[HSE06] wurtz-stannite Cu₂CdSiSe₄, under uniaxial strain of +2% in the [100] direction: maximum distance from Si to its first-shell neighbors = 2.298 Å, average Poisson strain = -0.643 %
[PBEsol] rhombohedral Mg₂CdZnO₄ (R-3m), under uniaxial strain of +1% in the [0001] direction: average Poisson strain = -0.254 %
[HSE06] orthorhombic Si₄C₃Ge (Pmm2), +1% isotropic strain within the (001) plane: volume per atom = 12.5 Å³/atom
[HSE12] hexagonal Zr₆NiInGa (P-6): B0 = 117 GPa
[HSE06+D3] β-indium monoselenide: calculated band gap Eg = 1.29 eV [expt.: band gap = 1.34 eV (as the energy of the lowest free exciton, at 17 K, by optical absorption, on a single crystal)]
[rVV10] tetragonal TiSi₅Mo₂Ru₄ (I4/mmm) (remark: doubtful: it includes the strain energy of another functional's geometry): enthalpy of formation = -0.41 eV/atom
[HSE06] monoclinic CdIn₂SiAsP₃ (Cm): calculated band gap Eg = 1.75 eV
[r2SCAN] Mg2RuGa3 (R-3m), -2% biaxial strain in the (0001) plane: softest optical mode frequency at q = 0 (negative if unstable) = 58.37 cm⁻¹
[HSE06] monoclinic AgP₂ (silver diphosphide) (P2₁/c), +2% biaxial (100) strain at constant perpendicular cell length: calculated direct band gap = 1.372 eV
[HSE06] trigonal CaPtWO₆ (P312): calculated band gap Eg = 3.56 eV
[r2SCAN] cubic V₂MoFe (Fm-3m), using the V₂CrFe cell parameters (remark: without LO-TO splitting): highest Γ-point phonon frequency = 310 cm⁻¹
[optB88-vdW] Heusler NbRu₂Al, under uniaxial strain of +1.5% in the [111] direction: volume per atom = 15.0 Å³/atom [expt.: unstrained NbRu2Al (Fm-3m): volume = 14.43 Å³/atom (diffraction)]
[r2SCAN+rVV10] rhombohedral CaSn₂N₂ (R-3m): harmonic average of the effective mass of holes over crystal directions = 0.443 m_0
[r2SCAN] trigonal BaSrPd₂As₂ (P-3m1) (remark: doubtful): phonon-limited resistivity along the c axis at 300 K = 876.7 μΩ cm, electronic MFP λe (T = 300 K) = 6.112 nm
[SCAN+rVV10] La3Te2S (P-3m1), at 2 GPa: DOS within ~0.2 eV of EF = 0.626 states/eV per atom
[r2SCAN+rVV10] TaV2MoO6 (R3), at 5 GPa (remark: doubtful): maximum site-projected spin moment = 2.024 Bohr magnetons
[HSE06] monoclinic Pd₅IrAg₂ (P2/m) (remark: without LO-TO splitting): highest Γ-point phonon frequency = 223 cm⁻¹
[r2SCAN] cubic MgYScIn (F-43m): ρ = 4.638 g/cm³, mean distance to the closest neighbouring atom = 3.166 Å, cell parameter a = 7.312 Å, average distance from the Y site to its 8 nearest neighbors = 3.166 Å
[HSE06] rhombohedral LaYCoNiSe₆ (R3): enthalpy of formation = -1.08 eV/atom
[r2SCAN] MgZrCd (P4/nmm): ρ(300 K) = 29.1 μΩ cm
[HSE06] tetragonal HgGaS₂ (I4/mcm), using the InGaS₂ cell parameters: DOS within ~0.2 eV of EF = 0.261 states/eV per atom
[MACE-MPA-0 (machine-learned potential)] Co2AuSi2 (P4/mbm) (remark: without LO-TO splitting): highest Γ-point phonon frequency = 324 cm⁻¹
[rSCAN] cubic V₆PdSb (Pm-3): volume per atom = 14.4 Å³/atom
[SCAN] hexagonal NaZnP (P-6m2): calculated direct band gap = 1.347 eV
[HSE06] half-Heusler ZrCoBi, under uniaxial strain of -2% in the [110] direction: calculated direct band gap = 2.141 eV
[HSE06] rhombohedral Al₃B₂P₃As₂ (R3m), +1.5% biaxial (0001) strain at constant perpendicular cell length: calculated band gap Eg = 1.28 eV
[LDA] CdGa2Te4 (R-3m): volume per atom = 30.4 Å³/atom [expt.: CdGa2Te4 (I-4): volume = 31.32 Å³/atom (diffraction)]
[BEEF-vdW] tetragonal Y₆AlSn (P4/mmm), using the Sc₆AlSn cell parameters: DOS within ~0.2 eV of EF = 0.996 states/eV per atom
[LDA+SOC] RaCd2Sb2 (P-3m1): calculated band gap Eg = 0.00 eV
[HSE12] TiO (P-62m): calculated band gap Eg = 0.00 eV
[PBEsol+DMFT] tetragonal NbSe₄ (P4/mcc): largest screened d-shell local moment in the paramagnetic phase = 0.058 Bohr magnetons, largest instantaneous d-shell magnetic moment = 1.687 Bohr magnetons, ratio of the quasiparticle effective mass to the band mass = 1.056
[BEEF-vdW] tetragonal Zr₂SiAsTe₂ (P-4m2): DOS within ~0.2 eV of EF = 0.261 states/eV per atom